First-principles data

According to r2SCAN+rVV10, Pt3SbTe2 (P-3m1) has a V/N of 22.6 Å3/atom.
At the r2SCAN level, YGaO3 (R3c) shows a V/N of 11.2 Å3/atom.
According to r2SCAN+rVV10, rock salt YbO has a V/N of 13.4 Å3/atom. In the lab, YbO (Fm-3m) shows a volume of 14.35 Å³/atom (diffraction).
According to PBEsol, BaNH (I4mm) has a V/N of 16.8 Å3/atom.
At the r2SCAN level, Mg2BiBr (R-3m) shows a V/N of 28.9 Å3/atom.
According to r2SCAN, RbNaSiO3 (P21) has a V/N of 14.7 Å3/atom.
According to r2SCAN+rVV10, PbTh2Sb (R-3m) has a V/N of 32.9 Å3/atom.
According to r2SCAN, AgHf (P4/nmm) has a V/N of 19.7 Å3/atom.
At the r2SCAN level, TlPd6NaB2 (P6/mmm) shows a V/N of 14.9 Å3/atom.
According to r2SCAN+rVV10, BaCa3OCl6 (P63mc) has a V/N of 23.3 Å3/atom.
According to r2SCAN+rVV10, PtPdNb6 (Pm-3) has a V/N of 17.2 Å3/atom.
At the PBE level, AlSrLi (P-6m2) shows a V/N of 28.2 Å3/atom.
According to PBE, Fe3Ge (Fm-3m) has a V/N of 11.7 Å3/atom. Experimentally, Fe3Ge (P63/mmc) has a volume of 12.21 Å³/atom (diffraction).
According to r2SCAN, Sr2GeO4 (P21/c) has a V/N of 14.9 Å3/atom.
According to r2SCAN+rVV10, Zn2SiSe4 (I-4) has a V/N of 22.8 Å3/atom.
At the r2SCAN level, BiNa2Sb (Fm-3m) shows a V/N of 26.9 Å3/atom.
At the r2SCAN level, ZrV2H6 (I4/mmm) (no spin) shows a V/N of 7.1 Å3/atom.
At the r2SCAN+rVV10 level, K2AsP2 (Fmmm) shows a V/N of 28.9 Å3/atom.
At the r2SCAN+rVV10 level, RbSnCl2F (Cmcm) shows a V/N of 29.9 Å3/atom.
According to r2SCAN+rVV10, InBiRb2Br6 (P-1) has a V/N of 38.1 Å3/atom.
According to r2SCAN, Hg5Cu7Rb10Te20 (P-4m2) has a V/N of 32.6 Å3/atom.
At the r2SCAN level, BaHg2As2 (I4/mmm) shows a V/N of 26.4 Å3/atom.
According to r2SCAN+rVV10, TaSrKO4 (P4/nmm) has a V/N of 14.8 Å3/atom.
At the vdW-DF-cx level, PbCaS2 (I41/amd) shows a V/N of 24.4 Å3/atom.
According to PBEsol, Y5Se4 (I4/m) has a V/N of 24.7 Å3/atom.
At the r2SCAN level, Al2CoLi2Si (P3m1) shows a V/N of 12.2 Å3/atom.
At the r2SCAN+rVV10 level, Y4Nb3O16As (P2) shows a V/N of 12.1 Å3/atom.
At the r2SCAN+rVV10 level, SbSeBr (P3m1) shows a V/N of 29.8 Å3/atom.
According to r2SCAN, Cs2Sr2W3O12 (P213) has a V/N of 22.5 Å3/atom.
At the PBEsol level, TlBa2PbO6 (R-3) shows a V/N of 15.7 Å3/atom.
According to r2SCAN, IrTi2H2 (I4/mmm) has a V/N of 10.2 Å3/atom.
According to vdW-DF-cx, demicheleite-(Br) (BiSBr) has a V/N of 26.7 Å3/atom. Experimentally, BiSBr (Pnma) has a volume of 26.00 Å³/atom (diffraction).